At the PBEsol level, Cd6Mg2S7Se (P3m1) shows an electron effective mass of 0.14 m0. At the PBEsol level, FeNi4Zn3 (P4/mmm) shows an a-axis length of 2.603 Å, a lattice parameter c of 13.39 Å, a crystallographic density Dx of 8.915 g/cm3 and a mean distance to the closest neighbouring atom of 2.478 Å. At the HSE06 level, Sc4Sb2GeP (P-3m1) shows an atomic volume of 22.5 A^3/atom. According to r2SCAN, Ga5CoHf (P4/mmm) has a density of states within about 0.2 eV of the Fermi energy of 0.327 states/eV per atom. According to AM05, ZnCd5S3Se3 (P3m1) (biaxially strained by -2.25% in the (10-10) plane) has an electron effective mass of 0.11 m0. According to PBEsol, Bi6AgCo (R-3) has a softest optical mode frequency at q = 0 (negative if unstable) of 29.64 cm⁻¹. At the revTPSS level, CrAgLiO4 (I-4) shows an atomic volume of 14.8 A^3/atom. At the MACE-MPA-0 (machine-learned potential) level, Cu2LiSbSe4 (I-42m) shows a formation energy from the elements of -0.39 eV per atom. At the PBEsol level, L10 CoPt (P4/mmm) shows an atomic volume of 12.9 A^3/atom. In the lab, CoPt (P4/mmm) shows a volume of 13.34 Å³/atom (diffraction). According to optB86b-vdW, Pt2FeTi (I4/mmm) has an atomic volume of 14.3 A^3/atom. At the r2SCAN+SOC level, Ir3Ru (Pm-3m) shows a theoretical band-gap energy of 0.00 eV. According to BEEF-vdW, WTaSSe3 (P-3m1) (pressurized to 8 GPa) has an atomic volume of 19.0 A^3/atom. At the PBEsol level, InFeY (C2/m) (pressurized to 8 GPa) shows a longest In bond length in the first coordination shell of 2.655 Å and a ΔV/V0 of -7.586 %. According to BEEF-vdW, Sc3SbSe2Te4 (Pm) has a harmonic mean of the directional hole effective masses of 0.704 m0 and a median photon energy hν for optical transitions of 2.919 eV. According to HSE06, PtNi3La4O10 (P-1) has a longest Ni bond length in the first coordination shell of 2.198 Å. According to TM, FeNi3S4 (I-42m) has a density of states within about 0.2 eV of the Fermi energy of 0.904 states/eV per atom.